AgScSeTe in R-3m, rhombohedral, at 1.5 GPa / r²SCAN / a-axis lattice constant 4.395 Å / lattice parameter c 34.83 Å / calculated density 6.144 g/cc / average distance from each atom to its closest neighbor 2.749 Å / shortest Se–neighbor distance in the first coordination shell 2.659 Å / distance from Se to its farthest first-shell neighbor 2.831 Å
BrClILi3 in Cc, monoclinic, (100)-plane biaxial strain: -0.75% / r²SCAN / a-axis lattice constant 7.291 Å / b-axis length 12.42 Å / lattice parameter c 7.171 Å / calculated density 2.853 g/cc / average distance from each atom to its closest neighbor 2.464 Å / shortest Li–neighbor distance in the first coordination shell 2.373 Å
cubic TeZn, at 4 GPa / r²SCAN / a-axis lattice constant 5.975 Å / calculated density 6.008 g/cc / average distance from each atom to its closest neighbor 2.587 Å / shortest Zn–neighbor distance in the first coordination shell 2.587 Å / distance from Zn to its farthest first-shell neighbor 2.587 Å / ΔV/V_0 -6.645 % [experiment: TeZn (F-43m) at ambient pressure: density 5.72 g/cm³; TeZn (sphalerite, F-43m) at ambient pressure: a = 6.104 Å]
MgO3Zn2 in P31m, trigonal / r²SCAN / a-axis lattice constant 5.626 Å / lattice parameter c 5.169 Å / calculated density 4.759 g/cc / average distance from each atom to its closest neighbor 1.969 Å
LuIr in P63/mmc / r²SCAN / a-axis lattice constant 4.324 Å / lattice parameter c 5.311 Å / calculated density 14.18 g/cc / average distance from each atom to its closest neighbor 2.742 Å / shortest Ir–neighbor distance in the first coordination shell 2.656 Å / distance from Ir to its farthest first-shell neighbor 2.827 Å
face-centered cubic Ag, (111)-plane biaxial strain: +1.5% / r²SCAN / a-axis lattice constant 4.128 Å / calculated density 10.19 g/cc / average distance from each atom to its closest neighbor 2.892 Å / shortest Ag–neighbor distance in the first coordination shell 2.892 Å / distance from Ag to its farthest first-shell neighbor 2.946 Å / strain component in the direction normal to (111) -1.291 % [experiment: unstrained Ag (cubic close-packed, Fm-3m): density 10.5 g/cm³; unstrained Ag (fcc, Fm-3m): a = 4.09 Å (300 K, derived from recommended density)]
Rb2ScSe4Y in P2/m, monoclinic / r²SCAN / a-axis lattice constant 7.145 Å / b-axis length 4.126 Å / lattice parameter c 8.270 Å / calculated density 4.415 g/cc / average distance from each atom to its closest neighbor 2.945 Å / lattice angle β of the conventional cell 106.7 deg
Pt2Ta in Immm, orthorhombic / r²SCAN / a-axis lattice constant 2.836 Å / b-axis length 3.915 Å / lattice parameter c 8.536 Å / calculated density 20.01 g/cc / average distance from each atom to its closest neighbor 2.791 Å / shortest Pt–neighbor distance in the first coordination shell 2.791 Å
Y2AsN in P4/mmm / GGA-PBEsol / a-axis lattice constant 3.788 Å / lattice parameter c 5.395 Å / calculated density 5.720 g/cc / average distance from each atom to its closest neighbor 2.679 Å
C2LiLuO6 in R-3, rhombohedral / r²SCAN / a-axis lattice constant 4.798 Å / lattice parameter c 15.62 Å / calculated density 4.831 g/cc / average distance from each atom to its closest neighbor 1.469 Å / C–neighbour distance averaged over the 3 closest atoms 1.285 Å
ZrTiSi in I4/mmm, +2.4% biaxial strain in the (001) plane / r²SCAN / a-axis lattice constant 3.869 Å / lattice parameter c 14.57 Å / calculated density 5.091 g/cc / average distance from each atom to its closest neighbor 2.743 Å / shortest Zr–neighbor distance in the first coordination shell 2.816 Å / distance from Zr to its farthest first-shell neighbor 2.819 Å
AsCdScSe in R3m, rhombohedral / r²SCAN / a-axis lattice constant 4.327 Å / lattice parameter c 21.11 Å / calculated density 4.530 g/cc / average distance from each atom to its closest neighbor 2.606 Å / Se–neighbour distance averaged over the 4 closest atoms 2.679 Å
La4O4STe in Cmmm, orthorhombic, (100)-plane biaxial strain: +1.6% / r²SCAN / a-axis lattice constant 5.685 Å / b-axis length 13.11 Å / lattice parameter c 5.829 Å / calculated density 5.955 g/cc / average distance from each atom to its closest neighbor 2.605 Å / shortest La–neighbor distance in the first coordination shell 2.380 Å
ScAl3C3 in P63/mmc / r²SCAN / a-axis lattice constant 3.346 Å / lattice parameter c 16.72 Å / calculated density 3.317 g/cc / average distance from each atom to its closest neighbor 2.060 Å [experiment: a = 3.355, c = 16.776 Å]
monoclinic O3W in P21/c, monoclinic, at 5 GPa / r²SCAN / a-axis lattice constant 7.406 Å / b-axis length 7.224 Å / lattice parameter c 10.15 Å / calculated density 7.931 g/cc / distance from O to its farthest first-shell neighbor 1.987 Å / ΔV/V_0 -9.819 % [experiment: O3W (P21/c) at ambient pressure: density 7.16 g/cm³ (specific gravity); O3W (monoclinic, P21/c): a = 7.297, b = 7.528, c = 7.68 Å (powder, P21/n setting, XRD Rietveld refinement, on the paper's own axes)]
ordered Si2.5Ge0.5C2 in I-4, tetragonal / r²SCAN / a-axis lattice constant 7.237 Å / lattice parameter c 4.598 Å / calculated density 3.601 g/cc / average distance from each atom to its closest neighbor 1.950 Å
ordered AlP0.5As0.25Sb0.25 in Amm2, orthorhombic, (001)-plane biaxial strain: -0.75% / r²SCAN / a-axis lattice constant 3.997 Å / b-axis length 8.001 Å / lattice parameter c 11.49 Å / calculated density 3.314 g/cc / average distance from each atom to its closest neighbor 2.423 Å / shortest As–neighbor distance in the first coordination shell 2.459 Å
MoSi2-type PdTi2 in I4/mmm, tetragonal / r²SCAN / a-axis lattice constant 3.101 Å / lattice parameter c 9.937 Å / calculated density 7.024 g/cc / average distance from each atom to its closest neighbor 2.733 Å [experiment: a = 3.096, c = 10.104 Å (C11b)]
rhombohedral BaO3Ti in R3m, rhombohedral, (0001)-plane biaxial strain: +0.8% / r²SCAN / a-axis lattice constant 5.726 Å / lattice parameter c 6.980 Å / calculated density 5.863 g/cc / average distance from each atom to its closest neighbor 2.051 Å / shortest Ba–neighbor distance in the first coordination shell 2.779 Å / distance from Ba to its farthest first-shell neighbor 2.933 Å [experiment: unstrained BaO3Ti (R3m): a = 5.656, c = 6.953 Å (diffraction); unstrained BaO3Ti (phase II): density 6.02 g/cm³ (calculated density, as from X-ray cell)]
HgPtS2 in P3m1, trigonal / GGA-PBEsol / a-axis lattice constant 3.520 Å / calculated density 8.452 g/cc / average distance from each atom to its closest neighbor 2.598 Å
AgAl2V in P4/mmm, tetragonal / r²SCAN / a-axis lattice constant 2.755 Å / lattice parameter c 7.976 Å / calculated density 5.835 g/cc / average distance from each atom to its closest neighbor 2.714 Å
AlGa2In3Sb6 in Pmm2, orthorhombic / r²SCAN / a-axis lattice constant 4.494 Å / b-axis length 4.495 Å / lattice parameter c 19.02 Å / calculated density 5.367 g/cc / average distance from each atom to its closest neighbor 2.729 Å
BC4CuN4 in P-43m, cubic, (111)-plane biaxial strain: -2.4% / r²SCAN / a-axis lattice constant 5.363 Å / calculated density 1.925 g/cc / average distance from each atom to its closest neighbor 1.270 Å / shortest B–neighbor distance in the first coordination shell 1.579 Å / distance from B to its farthest first-shell neighbor 1.579 Å / strain component in the direction normal to (111) 3.464 % [experiment: unstrained BC4CuN4 (P-43m): density 1.849 g/cm³ (from X-ray cell); unstrained BC4CuN4 (P-43m): a = 5.431 Å (X-ray diffraction)]
AgBC4P2N2 in Cmm2 / GGA-PBEsol / a-axis lattice constant 8.055 Å / b-axis length 9.027 Å / lattice parameter c 6.032 Å / calculated density 1.944 g/cc / average distance from each atom to its closest neighbor 1.457 Å